Simulation summary

formula & space group & case & measured & theory & remark & result \\
\hline
HfZr$_5$N$_6$ & P6$_3$/mcm & - & - & DFT-PBEsol & - & net moment 0.00 μB per atom \\
CaCu$_3$Rh$_4$O$_{12}$ (310) & Im$\bar{3}$ & - & - & DFT-r2SCAN & - & surface energy 1.56 J/m² \\
Ti$_3$NiO & Cmcm & - & - & the RPA on the bulk modulus (on r2SCAN's orbitals) & - & bulk modulus by the RPA 176 GPa \\
zinc-blende InP & F-43m & - & band gap = 1.34 eV (298 K) & GW (G0W0 from r2SCAN) & - & calculated band gap 1.39 eV \\
AgAsO$_3$ & R$\bar{3}$ & - & AgAsO3 (Pca21): volume = 13.57 Å³/atom (diffraction) & AFQMC on the volume (with the RPA's size correction) & - & bulk modulus by AFQMC 123.2 GPa; volume by AFQMC 11.85 Å³ per atom; correction by AFQMC to the volume -0.6 % \\
Zn$_2$TeO$_5$ & Cmcm & - & - & DFT-r2SCAN & - & net moment 0.00 μB per atom \\
Na$_2$MgH$_4$ & I4/mmm & - & - & r2SCAN+rVV10 & the crystal is unstable & energy to give off H2 0.84 eV per molecule \\
ScAuGe & P6$_3$mc & - & volume = 18.34 Å³/atom (diffraction) & r2SCAN, at 300 K with vibrations & - & volume at 300 K with vibrations by r2SCAN 18.89 Å³ per atom \\
Ra3Ga2O5F2 & I4/mmm & (001) surface & - & DFT-r2SCAN & - & surface energy 0.23 J/m² \\
Cr2Se3 & P-31c & (2-1-12) surface & - & DFT-r2SCAN & - & work function 5.28 eV \\
pyrite-type zinc diselenide & - & - & - & DFT-HSE06 & - & calculated band gap 1.67 eV \\
Mn$_3$FeGe$_2$ & Ibam & - & - & PBEsol+DMFT at 600 K with a fixed double counting & - & magnetic ions' share of the states at the poorer edge of the gap by DMFT, taken as 0 if there is no gap or a wide band sets it 0.00 % \\